First-principles data

SiPN3 (space group Cc) was studied in PBE, where its volume per atom equals 12 A^3/atom.
Within r2SCAN+U, NiFe2F6 (space group P42/mnm) is found to have a volume per atom of 12 A^3/atom.
MgFeMo2O8 (space group P2) was studied in r2SCAN+U, where its volume per atom equals 11 A^3/atom.
Re2Se3S (space group P-1) was studied in r2SCAN+rVV10, where its volume per atom equals 20 A^3/atom.
Nb2Tl13In2S3 (space group P-6m2) was studied in r2SCAN, where its volume per atom equals 26 A^3/atom.
CuO (space group P4/mbm) was studied in r2SCAN, where its volume per atom equals 10 A^3/atom. Experiment gives CuO (C2/c) a volume of 10.13 Å³/atom (diffraction).
Within r2SCAN, NaAlMo2O8 (space group C2/c) is found to have a volume per atom of 14 A^3/atom. When it is measured, the volume is 14.07 Å³/atom (diffraction).
Within PBEsol, Zr3Cd (space group I4/mmm) is found to have a volume per atom of 21 A^3/atom.
Within PBE, rhombohedral perovskite RbGeBr3 is found to have a volume per atom of 38 A^3/atom. In the lab, RbGeBr3 (Pna21) shows a volume of 34.80 Å³/atom (diffraction).
Within r2SCAN, BaGa2O4 (space group P6322) is found to have a volume per atom of 16 A^3/atom.
Ti2Ga3 (space group P4/m) was studied in PBE, where its volume per atom equals 16 A^3/atom. When Ti2Ga3 (P4/m) is measured, the volume is 15.84 Å³/atom (diffraction).
Within PBE0, MgHfO3 (space group R32) is found to have a volume per atom of 11 A^3/atom.
Within PBE, ZrRh4Al8 (space group I4/mmm) is found to have a volume per atom of 15 A^3/atom.
Na2Ni2O4I (space group P2/m) was studied in r2SCAN, where its volume per atom equals 15 A^3/atom.
Within r2SCAN+rVV10, SrIBr (space group Pnma) is found to have a volume per atom of 38 A^3/atom.
Within r2SCAN, BaAgSn (space group P-6m2) is found to have a volume per atom of 31 A^3/atom.
Li2MgF4 (space group P4122) was studied in r2SCAN+rVV10, where its volume per atom equals 10 A^3/atom.
AlOF (space group R3m) was studied in r2SCAN, where its volume per atom equals 10 A^3/atom.
Li2Fe4O7 (space group P21) was studied in r2SCAN+U, where its volume per atom equals 12 A^3/atom.
WOF4 (space group P-1) was studied in r2SCAN+D4, where its volume per atom equals 14 A^3/atom. When WOF4 (C2/m) is measured, the volume is 14.86 Å³/atom (diffraction).
Within r2SCAN, delafossite LaCuO2 (space group R-3m) is found to have a volume per atom of 18 A^3/atom. Experimentally, it has a volume of 18.10 Å³/atom (diffraction).
MnSbOF3 (space group P-1) was studied in r2SCAN+rVV10, where its volume per atom equals 15 A^3/atom.
Within r2SCAN+rVV10, K2Mn(BO3)2 (space group R-3m) is found to have a volume per atom of 11 A^3/atom.
UAs (space group Pm-3m) was studied in r2SCAN, where its volume per atom equals 22 A^3/atom. As measured, UAs (Fm-3m) has a volume of 23.96 Å³/atom (diffraction).
Within r2SCAN, Tl2MnFe2S5 (space group Imm2) is found to have a volume per atom of 23 A^3/atom.
Rb2Au2Si (space group Fd-3m) was studied in PBE, where its volume per atom equals 35 A^3/atom.
Within r2SCAN+U, Ca2CoO4 (space group P21/c) is found to have a volume per atom of 13 A^3/atom.
Within PBE, KNiCl3 (space group P63/mmc) is found to have a volume per atom of 25 A^3/atom. In experiments on KNiCl3 (P63cm), the volume is 23.80 Å³/atom (diffraction).
Within r2SCAN, Zr2TlC MAX phase is found to have a volume per atom of 19 A^3/atom.
Within r2SCAN+U, Ag2MnPdF6 (space group P21/c) is found to have a volume per atom of 14 A^3/atom.
Lu2Y2Hf3O12 (space group P-1) was studied in PBE, where its volume per atom equals 13 A^3/atom.
Fe2MoO4 (space group Imma) was studied in r2SCAN+U, where its volume per atom equals 12 A^3/atom.